First-principles data

Q: What does r2SCAN+D3(BJ)-ATM give for H6Li2O10SSe (No. 1) (biaxially strained by -0.8% in the (010) plane) (remark: doubtful: this method may have relaxed the cell to another structure than the given one)?
A: The effective mass of electrons is 0.84 m_e.

Task: estimate the GGA-PBE result for BaCuCoAs2 (F222).
Answer: average volume per atom 20.9 Å3/atom

Q: What does PET-MAD-S 1.6 (machine-learned potential) give for GeC (P6<sub>3</sub>/mmc) (optimized from the NiAs prototype) (remark: doubtful: it includes the strain energy of another functional's geometry)?
A: The energy difference ΔE with respect to the P63/mmc phase is 626.8 meV per atom.

Q: What does r2SCAN+rVV10 give for HfSn2SiO8 (Cmm2)?
A: The calculated band-gap energy is 2.66 eV.

Q: What does GGA-PBE give for Ti<sub>2</sub>Si<sub>3</sub>C<sub>5</sub> (R3m) ((0001) plane strained biaxially by +1.5%)?
A: The average volume per atom is 11.8 Å3/atom.

Q: What does GGA-PBEsol give for MnP-type PdSi (Pnma)?
A: The average volume per atom is 14.5 Å3/atom.
Measurements on it find a volume of 14.51 Å³/atom (diffraction).

Q: What does LDA give for Ge2SiC (P-6m2) (at 6 GPa)?
A: The average volume per atom is 14.4 Å3/atom.

Q: What does WC give for GaAl<sub>2</sub>PAs<sub>2</sub> (P3m1) ((0001) plane strained biaxially by -1%)?
A: The average volume per atom is 21.8 Å3/atom.

Q: What does rev-vdW-DF2 give for ordered W<sub>0.25</sub>Mo<sub>0.75</sub>S<sub>2</sub> (Imm2) (-3% [001] uniaxial strain)?
A: The average volume per atom is 17.6 Å3/atom.

Q: What does MACE-MPA-0 (machine-learned potential) give for a sheet of SnMgO2?
A: The formation energy from the elements is -1.85 eV atom⁻¹.

Task: estimate the LDA result for CdHgV<sub>2</sub>O<sub>7</sub> (C2).
Answer: formation energy from the elements -2.05 eV atom⁻¹

Q: What does GGA-PBE give for Te<sub>2</sub>Ta<sub>2</sub>O<sub>9</sub> (Fdd2) (remark: doubtful)?
A: The direction-averaged hole mass m<sub>h</sub> (harmonic mean) is 1.483 m_e.

Task: estimate the r²SCAN result for TiRuP (P-62m).
Answer: calculated band-gap energy 0.00 eV
In experiments on TiRuP (P-62m), the band gap is 0 eV (C22 (Fe2P type), a metal, no gap).

Task: estimate the GGA-PBE result for NiCo<sub>2</sub>Al<sub>3</sub> (P-3m1).
Answer: net spin moment 0.20 μ_B/atom

Task: estimate the GGA-PBEsol result for RuCoNiSi<sub>6</sub> (P3m1) ((0001) plane strained biaxially by +2%).
Answer: strain along the (0001) plane normal -1.612 %

Q: What does r2SCAN+D3(BJ) give for ordered In<sub>0.5</sub>Al<sub>0.25</sub>Ga<sub>0.25</sub>Sb (P3m1) (remark: doubtful: so small a gap may close between the k-points)?
A: The calculated band-gap energy is 0.05 eV.

Q: What does GGA-PBE give for Ru<sub>2</sub>Nb<sub>3</sub>N<sub>5</sub> (R-3m) (12 GPa)?
A: The cell length a is 3.182 Å, the c-axis length is 34.24 Å, the crystal density is 9.139 g/cm³, the nearest-neighbor distance averaged over all atoms is 2.133 Å, the minimum distance from N to its nearest neighbors is 2.078 Å and the d<sub>max</sub> from N to its first coordination shell is 2.227 Å.

Q: What does PET-OMAD-S (machine-learned potential) give for YGa2N3 (Immm)?
A: The compression modulus is 191 GPa.

Q: What does GLLB-SC give for ordered Cd<sub>0.5</sub>Zn<sub>0.5</sub>Sc<sub>2</sub>O<sub>4</sub> (F-43m)?
A: The calculated smallest direct gap is 5.595 eV.

Q: What does GGA-PBEsol give for CoSi2 (P6/mmm)?
A: The formation energy from the elements is 0.22 eV atom⁻¹.
When CoSi2 (Fm-3m) is measured, the formation enthalpy is -24.6 kcal/mol (298 K).

Q: What does GGA-PBE give for face-centered cubic Cu?
A: The density of states at the Fermi level is 0.307 states/eV per atom, the average Fermi velocity is 10.89 10⁵ m/s, the Hill-averaged shear modulus G<sub>H</sub> is 49.81 GPa, the Young's modulus (Voigt–Reuss–Hill average) is 133.5 GPa, the elastic modulus C<sub>11</sub> is 173.6 GPa and the elastic modulus C<sub>12</sub> is 122.2 GPa.
In the lab, it shows a shear modulus of 46.4 GPa (polycrystal, 293 K, annealed electrolytic copper), a Young's modulus of 130 GPa (soft), a C11 of 168.3 GPa (fcc) and a C12 of 121.4 GPa (A1, single crystal, 298 K, adiabatic).

Q: What does AM05 give for FeTeSe (Pmn2<sub>1</sub>) (+0.75% [010] uniaxial strain)?
A: The calculated band-gap energy is 0.16 eV.

Q: What does GGA-PBEsol give for rock-salt TaC (Fm-3m) (-0.75% [111] uniaxial strain)?
A: The average volume per atom is 10.9 Å3/atom.
Experimentally, unstrained TaC (Fm-3m) has a volume of 11.04 Å³/atom (diffraction).

Q: What does TPSS give for hexagonal La2O3 (P-3m1) (-1.6% biaxial strain in the (0001) plane) (remark: doubtful)?
A: The direction-averaged hole mass m<sub>h</sub> (harmonic mean) is 1.404 m_e.